Computed values

GGA-PBEsol predicts that NiCu8Pt3 (I-4m2) has a cell volume per atom of 12.3 Å^3/atom.

MS2 gives SnWO5 (Cc, No. 9) (pressure: 4 GPa) a cell volume per atom of 11.6 Å^3/atom.

r2SCAN meta-GGA gives LaNiGa2 (Cmmm, No. 65) (pressure: 6 GPa) a lattice constant a of 4.148 Å, a b-axis lattice constant of 17.30 Å, a lattice parameter c of 4.143 Å, a mass per unit volume of 7.529 g/cm³, an average nearest-neighbor distance ⟨dNN⟩ of 2.585 Å and a distance from lanthanum to the closest atom in its first coordination shell of 3.162 Å.

PBE0@PBE gives Pb4Zn2SeTe5 (Pm) (+0.5% uniaxial strain along [100]) a theoretical minimum direct band gap of 2.080 eV.

GGA-PBEsol predicts that rock-salt TaC (uniaxial strain ε = -1.5% along [001]) has a min. optical phonon freq. at Γ (imag. as negative) of 553.2 cm^-1.

r2SCAN meta-GGA gives ZrGeSi2O8 (C2/m, No. 12) ((001)-plane biaxial strain: +1.6%) a cell volume per atom of 9.5 Å^3/atom.

PET-OMat-S (machine-learned potential) gives K2NiF4-type Sr2SnO4 (I4/mmm, No. 139) (pressure: 4 GPa) a single-crystal elastic constant C44 of 62.41 GPa, a Hill-averaged Poisson ratio of 0.275, a polycrystalline longitudinal elastic wave velocity vl of 6.220 km/s, an aggregate shear-wave velocity VS of 3.467 km/s and an elastic Debye temperature θD of 467.5 K.

SevenNet-l3i5 (machine-learned potential) gives BiRuAl2O6 (R3) a single-crystal elastic constant C44 of 69.95 GPa, a Hill-averaged Poisson ratio of 0.306, a polycrystalline longitudinal elastic wave velocity vl of 6.033 km/s, an aggregate shear-wave velocity VS of 3.191 km/s and an elastic Debye temperature θD of 482.2 K.

GGA-PBEsol gives CaCdAsI (Pmm2, No. 25) (remark: without LO-TO splitting) a top zone-centre optical mode of 238 cm^-1.

GGA-PBEsol gives NiCu2Hg (P4/mmm, No. 123) a cell volume per atom of 13.2 Å^3/atom.

r2SCAN meta-GGA gives KLaHfO4 (P4/nmm, No. 129) a cell volume per atom of 15.6 Å^3/atom.

rSCAN gives GaAlAsSb (P3m1, No. 156) (remark: without LO-TO splitting) a top zone-centre optical mode of 360 cm^-1.

PBE+D3(BJ) predicts that rock-salt SrTe (Fm-3m) (-2.4% uniaxial strain along [001]) has a theoretical minimum direct band gap of 2.482 eV. In the lab, unstrained SrTe (Fm-3m) shows a smallest direct gap of 3.6 eV (optical spectroscopy).

MACE-MPA-0 (machine-learned potential) predicts that Pb2ZrHfO6 (P4/mmm, No. 123) has a min. optical phonon freq. at Γ (imag. as negative) of -149.0 cm^-1.

PBE0@PBE predicts that ordered WS0.5Se1.5 (P3m1, No. 156) has a theoretical Eg of 1.72 eV.

GGA-PBEsol predicts that cubic CaTiO3 has a cell volume per atom of 11.3 Å^3/atom. In experiments on CaTiO3 (Pnma), the volume is 11.18 Å³/atom (diffraction).

AM05 predicts that CaCl2 (Fm-3m) (+2% biaxial strain in the (001) plane) has a static dielectric constant κ of 12.6. In the lab, unstrained CaCl2 (deformed rutile, Pnnm) shows a static permittivity of 10.5.

GGA-PBE predicts that Hf2Ni21B6 (Fm-3m, No. 225) has an E_f of -0.39 eV/atom.

GLLB-SC predicts that Sc2InGaSe6 (R3) (-2% biaxial strain in the (0001) plane) has an electron effective mass m* of 0.52 m_0.

rVV10 gives WCr3O12 (Pm, No. 6) a harmonic average of the effective mass of holes over crystal directions of 2.304 m_0.

PET-MAD-S 1.6 (machine-learned potential) gives TaZr3Si3Ge (Pm, No. 6) a Voigt–Reuss–Hill shear modulus of 87.59 GPa, an isotropic Young's modulus in the Voigt–Reuss–Hill (VRH) scheme of 218.3 GPa, a Hill-averaged Poisson ratio of 0.246, a polycrystalline longitudinal elastic wave velocity vl of 5.937 km/s, an aggregate shear-wave velocity VS of 3.444 km/s and an elastic Debye temperature θD of 440.9 K.

GGA-PBE predicts that BaCoSO (Cmcm, No. 63) ((100)-plane biaxial strain: +2%) has a magnetization M of 0.75 μB/atom.

GGA-PBEsol predicts that NaCl-type ErP has a cell volume per atom of 21.3 Å^3/atom.

GGA-PBE gives Ti5CoSb2 (I4/mcm, No. 140) ((100)-plane biaxial strain: +1.5%) an average DOS within approximately ±0.4 eV of the Fermi level of 1.304 states/eV per atom, an energy relative to the unstrained structure of 5.165 meV atom⁻¹ and a mean in-plane normal stress in the tension-positive convention of 2.973 GPa.